Calculated properties

Within r2SCAN meta-GGA, LiTiRhPb (F-43m, #216) is found to have a computed smallest direct gap of 1.526 eV.
Within TPSSh, wolframite-type InVO4 (P2/c) is found to have a computed smallest direct gap of 2.583 eV.
In experiments on Mg2SiO4 (forsterite, Pnma), the band gap is 8.8 eV. Within TASK, Mg2SiO4 (P-3m1) is found to have a computed smallest direct gap of 7.420 eV.
Within rVV10, CH4 (I-43m, #217) (under 1 GPa pressure) is found to have a computed smallest direct gap of 7.853 eV.
CdInGaTe2S2 (P1, #1) (keeping the ZnInGaTe2S2 lattice) was studied in PBE0, where its computed smallest direct gap equals 2.517 eV.
layered LiCoO2 (R-3m) was studied in PBEsol+U, where its computed smallest direct gap equals 2.901 eV.
CdZnTe2 (P3m1) was studied in optPBE-vdW, where its computed smallest direct gap equals 0.516 eV.
BaSrB2O5 (P1, #1) was studied in HSE06 hybrid DFT, where its computed smallest direct gap equals 5.999 eV.
Hf2N2S (Immm) (-1.2% uniaxial strain along [010]) was studied in sX-LDA, where its computed smallest direct gap equals 2.723 eV.
MgMoN2 (P63/mmc, #194) (+6.75% shear, axes [0001] and [11-20]) was studied in PBE0-1/3, where its computed smallest direct gap equals 3.436 eV.
Within HSE06 hybrid DFT, Pb3P4 (P-43m, #215) is found to have a computed smallest direct gap of 0.543 eV.
Within LDA (VWN), Fr2TlGaCl6 (Fm-3m, #225) is found to have a computed smallest direct gap of 2.965 eV.
Experiment gives GeBi2Te4 (R-3m) a band gap of 0.2 eV. Within DD-PBE0+SOC, GeBi2Te4 (R-3m, #166) (remark: doubtful: the gap is so narrow that the bands may be crossed or inverted) is found to have a computed smallest direct gap of 0.085 eV.
Be2CdZnTe4 (P3m1, #156) was studied in MGGAC, where its computed smallest direct gap equals 2.603 eV.
Within DSH+SOC, PbLaLiSeTe2 (Cmcm, #63) is found to have a computed smallest direct gap of 1.907 eV.
Experiment gives unstrained CdS (P63mc) a band gap of 2.42 eV. Within HSE06 hybrid DFT, wurtzite CdS (under biaxial strain of +4.5% in the (0001) plane, other dimensions fixed) is found to have a computed smallest direct gap of 1.924 eV.
PNO (P-4, #81) was studied in HSE06 hybrid DFT, where its computed smallest direct gap equals 6.140 eV.
Within HSE06 hybrid DFT, CsCuS (Cmcm, #63) (-1.2% [010] uniaxial strain) is found to have a computed smallest direct gap of 2.702 eV.
spinel CdIn2O4 (Fd-3m) (+1% uniaxial strain along [001], other dimensions held) was studied in DFT (PBEsol), where its computed smallest direct gap equals 0.989 eV.
In experiments on unstrained SiO2 (P42/mnm), the optical gap is 8.75 eV (single crystal, 290 K, optical absorption threshold). Within HSE06 hybrid DFT, alpha-cristobalite SiO2 (P41212) (+1% biaxial strain in the (001) plane, other dimensions held) is found to have a computed smallest direct gap of 7.353 eV.
Within DD-PBE0, Pb2CdSnSe4 (R3m) is found to have a computed smallest direct gap of 0.476 eV.
Within HSE06 hybrid DFT, CsRb3K2As2 (P3m1, #156) (under 2 GPa pressure) is found to have a computed smallest direct gap of 0.900 eV.
Within r2SCAN meta-GGA, Sr3PbO4 (Pm-3m, #221) (keeping the Sr3CaO4 lattice) is found to have a computed smallest direct gap of 1.737 eV.
GaAl3P3N (Pmm2, #25) was studied in DD-r²SCANH, where its computed smallest direct gap equals 1.909 eV.
Within mTASK, CaHfN2 (I-42d, #122) is found to have a computed smallest direct gap of 4.366 eV.
Within HSE06 hybrid DFT, Sr2ScNbO6 (C2/m) is found to have a computed smallest direct gap of 4.614 eV.
CuSi2P3 (Imm2, #44) (under 6 GPa pressure) was studied in HSE06 hybrid DFT, where its computed smallest direct gap equals 0.204 eV.
Within HSE06 hybrid DFT, NaAuBaTeSe (P2, #3) (-1.6% [010] uniaxial strain) is found to have a computed smallest direct gap of 3.089 eV.
CsIF6 (R-3, #148) ((10-10) in-plane biaxial strain of -2%) was studied in evGW0@r²SCAN, where its computed smallest direct gap equals 7.317 eV.
GeSi2 (P-3m1, #164) ((0001) in-plane biaxial strain of +3%) was studied in HSE06 hybrid DFT, where its computed smallest direct gap equals 1.189 eV.
Ag2MgGeSe2Te2 (C2, #5) was studied in GW (G0W0 from r²SCAN), where its computed smallest direct gap equals 1.047 eV.
Within HSE06 hybrid DFT, MgBe5S2Te4 (P3m1, #156) (-1.5% [0001] uniaxial strain) is found to have a computed smallest direct gap of 1.904 eV, an energy relative to the unstrained cell of 2.022 meV/atom and a uniaxial stress, positive in tension of -2.043 GPa.